Computed values

TASK gives YIn2AlN4 in Cmmm a calculated lowest direct band-gap energy E_dir of 1.375 eV.
PET-OMat-S (machine-learned potential) gives TiNbCN in P2₁/m, #11 (remark: without LO-TO splitting) a highest Γ-point phonon frequency of 653 cm^-1.
r2SCAN predicts that Ga₂InAsSb₂ in Imm2, #44 (+1.5% uniaxial strain along [001]) (remark: without LO-TO splitting) has a highest Γ-point phonon frequency of 229 cm^-1.
r²SCAN+rVV10 gives Rb2MnBr4 in I4/mmm (remark: not the ground state; doubtful: it includes the strain energy of another functional's geometry) an E_f of -1.86 eV atom⁻¹.
TASK predicts that half-Heusler yttrium platinum antimonide (-0.75% uniaxial strain along [111]) has a calculated Eg of 0.43 eV. Measurements on unstrained YPtSb (F-43m) find a band gap of 0.16 eV (high-temperature resistivity).
LDA predicts that GaAl₃PSb₃ in Cm, #8 has a calculated lowest direct band-gap energy E_dir of 0.463 eV.
HSE12s gives La₂CoRh₂Ni in C2/m, #12 (remark: doubtful: it relaxed to a cell whose proportions differ from the given one's by over 8%) an electronic density of states near the Fermi level (within about 0.4 eV) of 0.388 states/eV per atom.
LDA gives damiaoite (PtIn₂) an electronic density of states near the Fermi level (within about 0.2 eV) of 0.387 states/eV per atom and an average vF of 11.16 10⁵ m/s.